Calculated properties

crystal & symmetry & case & functional & result & measured \\
\hline
Lu$_{2}$GaScO$_{6}$ & P-6m2, No. 187 & - & MACE-MPA-0+D3(BJ) (machine-learned potential) & lowest optical phonon at the zone centre (negative if imaginary) 68.97 cm⁻¹ & - \\
HfNbC$_{2}$ & P4/mmm, No. 123 & - & PBEsol & lowest optical phonon at the zone centre (negative if imaginary) 192.8 cm⁻¹ & - \\
CdNiS2 & R3m & - & PBE & lowest optical phonon at the zone centre (negative if imaginary) 49.14 cm⁻¹ & - \\
GeO$_{2}$ & C2/c, No. 15 & - & PBEsol & lowest optical phonon at the zone centre (negative if imaginary) -33.66 cm⁻¹; mean electronic relative permittivity 2.840; long-wavelength refractive index (mean over directions) 1.685 & GeO2 (P42/mnm): electronic permittivity 4.1 (in the basal plane); GeO2 (amorphous): refractive index 1.607 (at 589 nm) \\
1T-PtSe2 & P-3m1 & at 1 GPa & PBE+D3(BJ) & lowest optical phonon at the zone centre (negative if imaginary) 160.0 cm⁻¹ & - \\
ordered In$_{0.8}$Al$_{0.2}$Sb & R3m, No. 160 & - & MACE-MPA-0 (machine-learned potential) & lowest optical phonon at the zone centre (negative if imaginary) 25.31 cm⁻¹ & - \\
HfSe2 & - & sheet & PBEsol & lowest optical phonon at the zone centre (negative if imaginary) 98.99 cm⁻¹ & - \\
GaAl$_{2}$As$_{3}$ & P3m1, No. 156 & - & GFN1-xTB (tight binding) & lowest optical phonon at the zone centre (negative if imaginary) 43.27 cm⁻¹ & - \\